Within DFT-r2SCAN, Sc2WO6 (P42/mnm) is found to have a κ<sub>ph</sub>,a (300 K, r2SCAN BTE) of 10.46 W m⁻¹ K⁻¹, a phonon thermal conductivity along b at 300 K from r²SCAN Boltzmann transport calculations of 10.46 W m⁻¹ K⁻¹, a lattice thermal conductivity along [001] at 300 K obtained by solving the BTE with r2SCAN force constants of 9.48 W m⁻¹ K⁻¹, a phonon mean-free-path at a normalised accumulated thermal conductivity of 0.5 at 300 K (Peierls–Boltzmann equation, r²SCAN) of 52.5 nm, an isotopically pure average lattice thermal conductivity at 300 K (r2SCAN, BTE) of 10.18 W m⁻¹ K⁻¹ and a fractional four-phonon contribution to the inverse lifetime of heat-carrying phonons at 300 K from Boltzmann transport theory at the r2SCAN level of 7.3 %.
La<sub>3</sub>SiN (Pnma) was studied in DFT-r2SCAN, where its heat of formation equals -0.96 eV per atom.
zinc gallium aluminum sulfide (ZnGaAlS<sub>4</sub>) (I-4) was studied in DFT-HSE06, where its calculated minimum direct band gap equals 4.03 eV, its density equals 3.25 g/cm3 and its energy above the lowest-energy combination of other phases equals 8 meV/atom.
Ti<sub>4</sub>SiC<sub>2</sub> (Cmcm) was studied in anisotropic Eliashberg theory in r2SCAN, where its anisotropic Eliashberg T<sub>c</sub> (r2SCAN) equals 0.0 K.
ZrCoBe intermetallic (Cmcm) was studied in DFT-r2SCAN, where its density equals 6.51 g/cm3, its energy above the lowest-energy combination of other phases equals 54 meV/atom, its cohesive energy per atom equals 4.98 eV per atom and its electronic density of states at the Fermi level N(E<sub>F</sub>) equals 0.53 per eV per atom.
Within r2SCAN+U, Ba2MnSi2O7 (P-421m) is found to have a largest atom-resolved magnetic moment of 4.08 Bohr magnetons, a μ_0M_s of 0.00 T and a min(E<sub>non</sub>-FM) − E<sub>FM</sub> of -1 meV per magnetic atom. When it is measured, the ordered moment is 4.1 μB (powder, for Mn, neutron diffraction at 0.53 TN).
Within DFT-r2SCAN, the (310) surface of Ca (Im-3m) (remark: perhaps lowered by a distortion) is found to have a surface formation energy of 0.52 J m⁻².
Within DFT-r2SCAN, cesium rhodium antimonide (CsRh<sub>4</sub>Sb<sub>12</sub>) (Im-3) is found to have a density of 7.96 g/cm3, an energy above the lowest-energy combination of other phases of 17 meV/atom, a cohesive energy per atom of 3.56 eV per atom and an electronic density of states at the Fermi level N(E<sub>F</sub>) of 0.43 per eV per atom.
Na<sub>2</sub>ZnSi<sub>2</sub>O<sub>6</sub> (C2/c) was studied in DFT-r2SCAN, where its density equals 3.03 g/cm3, its energy above the lowest-energy combination of other phases equals 13 meV/atom and its cohesive energy per atom equals 5.26 eV per atom. Experiment gives Na2ZnSi2O6 (zinc chkalovite, Fdd2) a density of 3.1 g/cm³.
Ti<sub>5</sub>Sn<sub>3</sub> intermetallic (P6<sub>3</sub>/mcm) was studied in DFT-r2SCAN, where its current spin polarization (I<sub>maj</sub> − I<sub>min</sub>)/(I<sub>maj</sub> + I<sub>min</sub>) equals 0.00 %, its min. plasma freq. over all directions equals 1.77 eV, its ω<sub>p</sub> (maximum over directions) equals 2.58 eV, its ρ × λ equals 26.8 10⁻¹⁶ Ω m², its ρ<sub>0λ</sub> along the optimal transport axis equals 19.0 10⁻¹⁶ Ω m² and its product of bulk resistivity and mean free path along the least favourable axis equals 33.9 10⁻¹⁶ Ω m².
Within r2SCAN+rVV10, CrSbS<sub>3</sub> (Pnma) is found to have a heat of formation of -0.71 eV per atom.
Within derived from AMSET without the carriers' screening of phonons (r2SCAN's bands fitted to HSE06's, with spin-orbit coupling), and from the phonons' Boltzmann equation (r2SCAN), magnesium zinc sulfide (MgZnS<sub>2</sub>) (P-4m2) is found to have a maximum n-type thermoelectric figure of merit at 900 K (κ<sub>L</sub> scaled from 300 K) of 0.064.
Sr3Ga3TaSi2O14 (P321) was studied in DFT-HSE06, where its calculated minimum direct band gap equals 5.90 eV.
Th<sub>2</sub>SeI<sub>2</sub> (R-3m) was studied in DFT-r2SCAN, where its ratio of the second-largest to the largest principal plasma energy equals 1, its solar absorptance of a flat surface equals 55 %, its T<sub>vis</sub> (daylight, 10 nm thick film) equals 46 %, its localized surface plasmon resonance quality factor −ε<sub>1</sub>/ε<sub>2</sub> at 633 nm equals 0.00, its power reflection coefficient at 633 nm equals 33 % and its variation of reflectance R with polarisation at 633 nm equals 6 points.
Zn2GaO2N (Cmc21) was studied in DFT-r2SCAN, where its G equals 60 GPa and its Young's modulus equals 161 GPa.
Within HSE06 with spin-orbit coupling where it matters, averaged at 300 K, over all directions, cadmium zinc oxide (CdZn<sub>3</sub>O<sub>4</sub>) (P3m1) is found to have a direction-averaged hole mass from HSE06 of 2.64 mₑ.
Within DFT-r2SCAN, CdGeO3 ilmenite (R-3) is found to have a calculated Kane energy parameter of the lowest vertical band-to-band transition of 1.38 eV.
Al<sub>5</sub>Sb<sub>3</sub>Te<sub>3</sub> (Cm) was studied in DFT-r2SCAN, where its heat of formation equals -0.38 eV per atom.
Ag<sub>2</sub>MgGeSe<sub>4</sub> (Pc) was studied in r2SCANh, where its cell volume per atom equals 25.8 Å3/atom.
Within DFT-r2SCAN, gallium aluminum nitride (Ga<sub>2</sub>AlN<sub>3</sub>) (Cmc2<sub>1</sub>) (temperature: 300, grain: 20) is found to have a lattice thermal conductivity along [001] at 300 K obtained by solving the BTE with r2SCAN force constants of 123.78 W m⁻¹ K⁻¹.
Ag<sub>2</sub>MgGeS<sub>4</sub> (Pc) was studied in DFT-HSE06, where its calculated band-gap energy equals 2.57 eV.
Within r2SCAN, with independent particles, triclinic Mn<sub>4</sub>Al<sub>11</sub> is found to have an Im(ñ) of the film at 365 nm of 3.12 and a film refractive index at 365 nm of 3.52.
SbSiTe₃ (R3̄) was studied in DFT-HSE06, where its calculated minimum direct band gap equals 1.33 eV, its calculated E<sub>gap</sub> with SO coupling equals 0.96 eV, its density equals 5.07 g/cm3 and its energy above the lowest-energy combination of other phases equals -11 meV/atom. Experiment gives it a band gap of 0.6 eV (powder, optical absorption edge).
cerium scandium oxide (Ce<sub>6</sub>ScO<sub>12</sub>) (R-3) was studied in DFT-r2SCAN, where its G equals 66 GPa and its Young's modulus equals 172 GPa.
A (320) slab of cadmium beryllium sulfide (CdBeS<sub>2</sub>) (Pna2<sub>1</sub>) was studied in DFT-PBEsol, where its surface formation energy equals 0.49 J m⁻².
Within DFT-r2SCAN, Cu3Au-type MnZn<sub>3</sub> is found to have a G of 60 GPa and a Young's modulus of 149 GPa.
BaCuBi intermetallic (P6<sub>3</sub>/mmc) was studied in r2SCAN+rVV10, where its net magnetization equals 0.00 μB per atom.
Within r2SCAN+rVV10, chalcopyrite CuAlTe<sub>2</sub> is found to have a κ<sub>ph</sub>,a (300 K, r2SCAN BTE) of 11.06 W m⁻¹ K⁻¹, a phonon thermal conductivity along b at 300 K from r²SCAN Boltzmann transport calculations of 11.06 W m⁻¹ K⁻¹, a lattice thermal conductivity along [001] at 300 K obtained by solving the BTE with r2SCAN force constants of 10.71 W m⁻¹ K⁻¹, a phonon mean-free-path at a normalised accumulated thermal conductivity of 0.5 at 300 K (Peierls–Boltzmann equation, r²SCAN) of 198.5 nm, an isotopically pure average lattice thermal conductivity at 300 K (r2SCAN, BTE) of 11.20 W m⁻¹ K⁻¹ and a fractional four-phonon contribution to the inverse lifetime of heat-carrying phonons at 300 K from Boltzmann transport theory at the r2SCAN level of 17.0 %. Experimentally, it has a thermal conductivity of 0.0325 W/(cm K), or 3.25 W/(m K) (chalcopyrite) and a thermal conductivity of 0.032 W/(cm K) (chalcopyrite).
Within Boltzmann equation in r2SCAN+U, double perovskite Ba2MnMoO6 (Fm-3m) (remark: without scattering by spins) is found to have a r2SCAN+U Boltzmann-transport phonon thermal conductivity anisotropy factor (highest/lowest direction) at T = 300 K of 1.00, a smallest principal value of the lattice thermal conductivity tensor at 300 K from the Boltzmann transport equation with r²SCAN+U of 3.60 W m⁻¹ K⁻¹ and an isotropically averaged lattice contribution to the thermal conductivity at 300 K (DFT+U, r2SCAN functional) of 3.60 W m⁻¹ K⁻¹.
Nb<sub>4</sub>Ru intermetallic (C2/m) was studied in DFT-r2SCAN, where its heat of formation equals -0.15 eV per atom.
Within DFT-r2SCAN, MgCr2S4 (C2/m) is found to have a G of 46 GPa and a Young's modulus of 114 GPa.
Within DFT-r2SCAN, In2S3 (R-3c) is found to have a calculated band-gap energy of 1.01 eV. When In2S3 (β, I41/amd) is measured, the band gap is 2.1 eV (indirect).